First-principles data

According to PET-MAD-S 1.6 (machine-learned potential), Mg2Pt2Ga (Immm) has a volume of 17.4 Å^3/atom. According to HISS, HfCuSi2 (P4/nmm) has a volume of 15.0 Å^3/atom. According to PBEsol+D3(BJ), UPd2Sn3 (P6/mmm) (remark: not the ground state; doubtful: it includes the strain energy of another functional's geometry) has an enthalpy of formation of -0.08 eV per atom. At the HSEsol level, GeSe (P63mc) shows a calculated VBM–CBM gap of 1.10 eV. When GeSe (Pnma) is measured, the band gap is 1.13 eV (single crystal, room-temperature absorption). At the DFT-r2SCAN level, Ti2Mo3 (R-3m) (on the lattice of V2Mo3) shows an average DOS within approximately ±0.2 eV of the Fermi level of 0.831 states/eV per atom. According to SevenNet-l3i5 (machine-learned potential), LiYbAg2Sb2 (P-3m1) (-1.5% biaxial strain in the (0001) plane) has a strain energy of 2.822 meV atom⁻¹ and a mean in-plane stress σ∥ (positive = tensile) of -1.319 GPa. At the HSE06+D3 level, C10H18 (P21/c) (at 1.5 GPa) shows a d_max from H to its first coordination shell of 1.099 angstrom and a (V − V0)/V0 of -9.860 %. According to LDA (VWN), Cu2Ag (P63/mmc) has a calculated VBM–CBM gap of 0.00 eV. At the SCAN level, PbAgAsS4 (I-4) shows a calculated VBM–CBM gap of 1.64 eV. According to DFT-PBEsol, TaHfC2 (C2/m) has a volume of 11.5 Å^3/atom. At the DFT-PBEsol level, CrIr3 (P63/mmc) (+0.75% uniaxial strain along [0001]) shows an average DOS within approximately ±0.2 eV of the Fermi level of 0.793 states/eV per atom, an electron spin polarization in an energy window around EF of 26.15 %, a highest spin moment of any atom of 0.697 Bohr magnetons, a magnetocrystalline anisotropy energy (positive for an easy axis) of -0.093 meV atom⁻¹, a magnetocrystalline anisotropy energy density (positive for an easy axis) of -1.108 MJ/m³ and an orbital magnetic moment of the most magnetic element of 0.051 Bohr magnetons. At the DFT-r2SCAN level, Mg4N2Se (Cmcm) shows an electron band mass of 0.19 m_0. At the DFT-PBEsol level, Cr4FeAl5 (P4/mmm) shows a reflectance (589 nm) of 52.12 %, a real part of the complex refractive index at 589 nm of 3.127, an extinction coefficient at 589 nm of 3.015, a real part of the complex refractive index at 193 nm of 2.701 and an extinction coefficient at 193 nm of 2.203. At the MACE-MPA-0 (machine-learned potential) level, Pd4Mn5 (Immm) (remark: not the ground state; without LO-TO splitting) shows a highest Γ-point phonon frequency of 199 cm⁻¹. At the DFT-r2SCAN level, AgScS2 (P3m1) shows a Debye characteristic temperature from elastic data of 266.9 K. At the DFT-PBEsol level, monoclinic AlNbO4 (+0.75% uniaxial strain along [010]) (remark: doubtful) shows a mh* (harmonic average over directions) of 2.885 m_0.